Computed values

Task: estimate the SevenNet-0 (machine-learned potential) result for tetragonal LiI3O8 (P-4, #81).
Answer: formation enthalpy -0.64 eV per atom

Q: What does LDA give for a freestanding sheet of hexagonal BN (P-6m2, #187) (2-layer stack) (remark: doubtful)?
A: The ionization potential is 6.27 eV.

Q: What does GGA-PBE give for the (100) surface of tetragonal LaOCl (P4/nmm, #129) (t_film = 8.3 Å)?
A: The surface energy γ is 0.58 J/m^2.

Q: What does GGA-PBEsol give for the (110) surface of tetragonal VTiC2 (P4/mmm, #123) (t_film = 8.4 Å)?
A: The surface energy γ is 1.56 J/m^2.

Task: estimate the GGA-PBEsol result for neutral antisite Si on the Ni sublattice in orthorhombic NiCoGeSi (Pmn2_1, #31) (32-atom host supercell).
Answer: average nearest-neighbor outward relaxation at the defect site 0.027 angstrom and displacement d_max of the most displaced host atom 0.250 angstrom

Task: estimate the HSEsol result for orthorhombic Zn3CdO4 (Amm2, #38).
Answer: calculated largest spacing between adjacent energy levels near the Fermi level 1.821 eV and calculated E_gap (HOMO-LUMO) 1.821 eV
In experiments on Zn3CdO4 (alloy, P63mc), the band gap is 2.46 eV (film, near-band-edge luminescence).

Q: What does LDA give for the (100) surface of tetragonal Si3CGe2 (I-4m2, #119) (t_film = 3.6 Å)?
A: The ionization potential is 4.40 eV.

Task: estimate the PBE+D3(BJ) result for an As-on-Se substitution in β-InSe (sublattice concentration 1/16).
Answer: calculated E_gap (HOMO-LUMO) 0.000 eV